TaIrSn (space group F-43m) by HSE06 hybrid DFT -> average volume per atom 19.6 Å³/atom
S6Th2Zr (space group P-62m) by r2SCAN meta-GGA -> average volume per atom 20.8 Å³/atom
Fe5O12Sc3 (space group P1) by r2SCAN meta-GGA -> average volume per atom 10.7 Å³/atom
MnNb2O7 (space group C2/c) by r2SCAN+U -> average volume per atom 11.1 Å³/atom
Ti2ZnC (space group P63/mmc) by r2SCAN meta-GGA -> average volume per atom 13.7 Å³/atom
TlCl (thallium chloride) (space group P63/mmc) by r2SCAN+rVV10 -> average volume per atom 31.7 Å³/atom [measured: TlCl (Pm-3m): volume 29.68 Å³/atom (diffraction)]
RbFeCl4 (rubidium tetrachloroferrate(III)) (space group I-42m) by r2SCAN+U -> average volume per atom 33.9 Å³/atom [measured: RbFeCl4 (Pnma): volume 31.08 Å³/atom (293 K, diffraction)]
ordered AgI0.8Br0.2 (space group Immm) by r2SCAN+rVV10 -> average volume per atom 27.1 Å³/atom
ordered Hf0.5Zr0.5Br2 (space group Pmn21) by r2SCAN+rVV10 -> average volume per atom 25.6 Å³/atom
BIrLaN (space group P4/nmm) by DFT (PBE) -> average volume per atom 14.3 Å³/atom
Ca4Pd3 (space group P6/mmm) by r2SCAN meta-GGA -> average volume per atom 23.7 Å³/atom
LaRhSi2 (space group Cmcm) by r2SCAN meta-GGA -> average volume per atom 19.3 Å³/atom
BiOF (bismuth oxyfluoride) (space group P4/mmm) by DFT (PBE) -> average volume per atom 16.3 Å³/atom [measured: BiOF (P4/nmm): volume 14.66 Å³/atom (diffraction)]
Rh2Si (space group Fm-3m) by DFT (PBE) -> average volume per atom 14.7 Å³/atom
Be2GeLi2O5 (space group Pna21) by r2SCANh -> average volume per atom 8.6 Å³/atom
FeOsTe4 (space group P2/m) by r2SCAN meta-GGA -> average volume per atom 22.3 Å³/atom